Calculated properties

Formula & Symmetry & Case & Method & Remark & Result & experiment \\
\hline
cubic NbCoNiAl & F-43m & (110) face, 8.3 Å thick layer & PET-OMat-S (machine-learned potential) & - & surface energy 1.84 J/m2 & - \\
Pd3Cu2In & Cmmm & - & r2SCAN meta-GGA & - & formation energy -0.34 eV/atom & - \\
tetragonal MgCuZn2Se4 & I-42m & (100) face, 11.2 Å thick layer & r2SCAN meta-GGA & - & surface energy 0.57 J/m2 & - \\
1T-PdSe2 & P-3m1 & sheet, 4 layers & HSEsol & - & calculated band gap 0.00 eV & PdSe2 (puckered pentagonal layered, Pbca): optical gap 1.05 eV (few layers, film, 3 layers, 300 K, optical absorption) \\
tetragonal Ti5Se4 & I4/m & - & HSE03 & - & density of states within about 0.2 eV of the Fermi level 0.593 states/eV per atom & - \\
Ca3CrN3 & Cmcm & (001) surface, 5.0 Å film & DFT-LDA & - & electron affinity 2.18 eV & - \\
orthorhombic RuAl2 & Fddd & - & HSE12 & - & calculated widest gap near the Fermi level 0.828 eV; calculated gap between filled and empty levels 0.828 eV & band gap 0.3 eV (polycrystal, 95% dense, Arrhenius fit of resistivity above 500 K) \\
MnIrPt2 & P4/mmm & neutral Mn-on-Pt antisite, 32-atom cell & WC & - & density of states within about 0.4 eV of the Fermi level 0.886 states/eV per atom; spin polarisation near the Fermi level 5.44 %; net spin moment of the cell 2.665 μB; largest spin moment on one atom 3.492 μB & - \\
CdSiSb2 & - & thin film exposing the (110) face, around 9 Å in thickness, indices relative to the ordered structure's axes, outermost Sb exchanged for As & DFT (PBEsol) & - & ionization potential 4.88 eV & - \\
orthorhombic Hf4Zr2C3N3 & Pmm2 & neutral hafnium vacancy defect (v(Hf)) (site 4 of 4), supercell size: 24 atoms & r2SCAN meta-GGA & - & density of states within about 0.4 eV of the Fermi level 0.137 states/eV per atom & - \\
hexagonal Mg6Y2Zr & P6/mmm & (11-20) face, 8.9 Å thick layer & r2SCAN meta-GGA & - & surface energy 0.99 J/m2 & - \\
orthorhombic MgScPt & Pnma & (001) face, 16.5 Å thick layer & DFT-LDA & doubtful: it includes the strain energy of another functional's geometry & surface energy 1.36 J/m2 & - \\
tetragonal AcZnAsO & P4/nmm & - & TASK & - & hole mass (harmonic mean over directions) 0.395 m_e & - \\
Sn2BN & P21/m & - & DFT (PBEsol) & - & calculated band gap 0.00 eV & - \\
hexagonal Zr2PtGa3 & P63/mmc & neutral gallium on the platinum site (Ga(Pt)), supercell size: 36 atoms & DFT (PBEsol) & - & density of states within about 0.4 eV of the Fermi level 0.696 states/eV per atom & - \\
orthorhombic ordered Sr0.25Ca0.75Se & Imma & - & HSE06 hybrid DFT & - & formation energy -2.21 eV/atom & - \\
Nb2CuSi2 & Immm & (100) surface, 3.7 Å film & r2SCAN meta-GGA & - & work function 4.19 eV & - \\
rhombohedral MgPb2Sn2S5 & R3m & - & r2SCAN+SOC & doubtful: it includes the strain energy of another functional's geometry & formation energy -0.68 eV/atom & - \\
tetragonal La2NBi & P4/nmm & (100) face, 9.5 Å thick layer & DFT (PBEsol) & - & surface energy 0.85 J/m2 & - \\
tetragonal PtAu2 & I4/mmm & neutral native gold interstitial (Au(i)), 27-site supercell, μ_Pt at the Pt-rich limit & optB88-vdW & doubtful: it includes the strain energy of another functional's geometry & formation energy 7.25 eV & - \\
orthorhombic Zr2BN & Cmcm & (001) face, 12.7 Å thick layer & HSE06 hybrid DFT & - & calculated band gap 0.00 eV & - \\
monoclinic GaAl4NAs4 & Cm & neutral nitrogen vacancy defect (v(N)), supercell size: 50 atoms & r2SCAN+D3(BJ)-ATM & doubtful & calculated widest gap near the Fermi level 0.315 eV & - \\
monoclinic Hg7BiO8 & Cm & pair in the far arrangement & optB88-vdW & doubtful: it includes the strain energy of another functional's geometry & interaction energy of the pair (negative for attraction) -0.415 eV & - \\
tetragonal Zr5Co2Ga & I4/mcm & - & DFT (PBEsol) & - & density of states within about 0.4 eV of the Fermi level 1.178 states/eV per atom & - \\